Computed values

HSE06@PBE gives Si substituting for B in a sheet of BN (1 in 16) a calculated widest gap near the Fermi level of 2.720 eV, a calculated gap between filled and empty levels of 2.720 eV, a net spin moment of the cell of 1 μB and a largest spin moment on one atom of 0.247 μB.
PBE+D3(BJ) predicts that monoclinic Bi2Sb4Te9 (space group C2/m) (remark: doubtful: the gap is so narrow that the bands may be crossed or inverted) has a calculated band gap of 0.0 eV.
PBE0@PBE gives neutral Vac_Se (site 1 of 5) in trigonal Zn6SSe5 (space group P3m1) (48-atom cell) (remark: doubtful) a calculated widest gap near the Fermi level of 2.845 eV.
DFT-PBE predicts that orthorhombic tin(II) sulfide (space group Pnma) has a lattice constant a of 11.51 Å, a lattice constant b of 4.027 Å, a lattice constant c of 4.438 Å, a density of 4.868 g/cm³, a mean distance to the nearest neighbour of 2.650 Å and a shortest distance between two atoms of 2.650 Å. When it is measured, a = 11.19, b = 3.98, c = 4.33 Å (295 K, synchrotron powder XRD, on the paper's own axes) and the density is 5.08 g/cm³ (288 to 298 K).
DFT-PBEsol predicts that hexagonal Mn3Sn (space group P63/mmc) has a largest spin moment on one atom of 1.616 μB. Experiment gives it an ordered moment of 3 μB (for Mn, by neutron diffraction).
r2SCAN+SOC gives the (110) tetragonal Ta2WRu surface (space group P4/mmm) (11.2 Å film) a density of states within about 0.2 eV of the Fermi level of 0.660 states/eV per atom.
SevenNet-l3i5 (machine-learned potential) gives Ga3Al3As2P4 (space group Cm) a bulk modulus of 74 GPa.
DFT-PBE predicts that Sn2ZrTiS8 (space group P2/m) has a density of states within about 0.4 eV of the Fermi level of 0.167 states/eV per atom.
HSE06@PBE predicts that the (010) surface of Al4PAs3 (space group Cm) (8.0 Å film) has a calculated smallest direct gap of 2.218 eV.
r2SCAN+rVV10 gives rhombohedral SnGeSeTe (space group R3m) (remark: doubtful) a hole mass (harmonic mean over directions) of 0.186 m_e.
rSCAN predicts that tetragonal CaIn2Si2 (space group P4mm) (remark: doubtful: it includes the strain energy of another functional's geometry) has a formation energy of 0.0 eV per atom.
DFT-PBEsol predicts that a neutral Ga vacancy (site 2 of 3) in InGaAsP (space group Pmm2) (24-atom cell) has a mean outward shift of the defect site's first shell of neighbours of -0.176 Å and a largest shift of a host atom of 0.241 Å.
SevenNet-0 (machine-learned potential) predicts that MnFeNi2 (space group P4/mmm) has a formation energy of 0.0 eV per atom.
DFT-PBEsol predicts that YNbN2S (space group P-6m2) has a shear modulus (Hill average) of 66.23 GPa, a Young's modulus (Hill average) of 174.4 GPa, an elastic constant C11 of 253.5 GPa, an elastic constant C12 of 148.2 GPa, an elastic constant C13 of 100.6 GPa and an elastic constant C33 of 232.7 GPa.
PW91 gives C_N (site 2 of 2) in β-silicon nitride (12.5% C) a net spin moment of the cell of 0.986 μB and a largest spin moment on one atom of 0.338 μB.
DFT (LDA) gives the (010) surface of InAlN2 (space group Pmc21) (5.8 Å film) an ionization potential of 5.5 eV.
DFT-PBE predicts that the (110) surface of purple plague (AuAl2) (space group Fm-3m) (4.3 Å film) has a work function of 4.5 eV.
DFT (LDA) predicts that the (100) β-InGaO3 surface (12.7 Å film) has an ionization potential of 7.1 eV.
DFT-PBE predicts that the (010) orthorhombic iron tetraboride surface (10.5 Å film) (remark: doubtful) has a work function of 5.8 eV.
rev-vdW-DF2 predicts that a two-dimensional (2D) nanosheet of orthorhombic CuAlSe2 (copper aluminium diselenide) (space group Amm2) (3 layers) has a cleavage energy of 0.4 J/m².
DFT-PBE gives TiMoCo2Si2 (space group Pmn21) a formation energy of -0.7 eV per atom.
DFT-PBE predicts that the (11-20) rhombohedral CoNiSi4 surface (space group R-3m) (5.7 Å film) has a mean distance to the nearest neighbour of 2.313 Å, a distance between the film's outermost nuclei of 3.874 Å and a shortest distance between two atoms of 2.296 Å.
DFT-PBEsol gives Bi_Se in t-selenium (1 in 27) (remark: doubtful: the k-mesh, or the interpolation on it, may be too coarse) a lattice constant a of 4.107 Å, a lattice constant c of 5.169 Å, a mean distance from the doped site to its 2 nearest neighbours of 2.747 Å and a change in volume per atom of 1.419 %.
HSE06@PBE gives a slab model of the (001) surface of MgS (magnesium sulphide) (about 10 Å thick, with Cd for the outermost Mg) a calculated smallest direct gap of 2.947 eV.
DFT-r2SCAN gives the (010) monoclinic HgP4 surface (space group P21/c) (7.8 Å film) a surface energy of 0.8 J/m².
DFT-PBEsol predicts that cubic Mn3Fe (space group Pm-3m) has a formation energy of 0.0 eV per atom.
DFT-PBE predicts that neutral Se_Ga (next to 1 Ga, 1 S and 2 Se) in a sheet of ordered GaSe0.5S0.5 (36-atom cell) has a net spin moment of the cell of 1 μB and a largest spin moment on one atom of 0.229 μB.
PET-MAD-S 1.6 (machine-learned potential) predicts that monoclinic SnSi5GeC5 (space group Pm) has a volume of 13 Å³ per atom.
rev-vdW-DF2 predicts that the (010) monoclinic ordered Ta0.5Nb0.5Al3 surface (space group C2/m) (9.6 Å film) has a work function of 4.7 eV.
PBEsol+SOC predicts that a neutral Pt vacancy in HfPtSi (space group F-43m) (24-atom cell, from the pure elements) has a formation energy of 3.0 eV.
RPBE+D3 predicts that the (11-20) surface of MgZnSSe (space group P3m1) (10.1 Å film) (remark: doubtful: it includes the strain energy of another functional's geometry) has a surface energy of 0.5 J/m².
DFT-PBE predicts that a slab model of the (11-20) surface of ordered Ba0.5Sr0.5O (about 8 Å thick ({110} on the underlying cubic axes), with Mg for the outermost Ba) has an ionization potential of 3.8 eV.